DFT results

[HSE06] UCu2Si2 in I4/mmm: volume = 16.2 Å³/atom; vs experimental value: volume = 15.75 Å³/atom (diffraction)
[PBEsol] AgCNSe in Pnnm, (010) in-plane biaxial strain of -2.4%: volume = 21.0 Å³/atom
[PET-MAD-S 1.6 (machine-learned potential)] BaAg2AlS4 in I-42m: volume = 22.9 Å³/atom
[PET-OMat-S (machine-learned potential)] MgHCl in P63/mmc, (11-20) in-plane biaxial strain of +1.5%: volume = 20.4 Å³/atom
[LAK] Ir8Te5S7 in P1: volume = 19.6 Å³/atom
[PBEsol] NiCu2 in C2/m, at 16 GPa: volume = 10.2 Å³/atom
[SevenNet-0 (machine-learned potential)] BaMnP in P4/nmm: volume = 24.7 Å³/atom
[PBEsol] TaGe in F-43m: volume = 24.2 Å³/atom
[r2SCAN] Hf4AlCN4 in I4mm: volume = 11.2 Å³/atom
[r2SCAN+D3(BJ)] PdNb2Se6 in C2/m: volume = 22.0 Å³/atom
[GFN1-xTB (tight binding)] AgTi7 in Fm-3m: volume = 17.2 Å³/atom
[PET-MAD-S 1.6+D3(BJ) (machine-learned potential)] AgLi2IrH6 in P-3m1: volume = 10.0 Å³/atom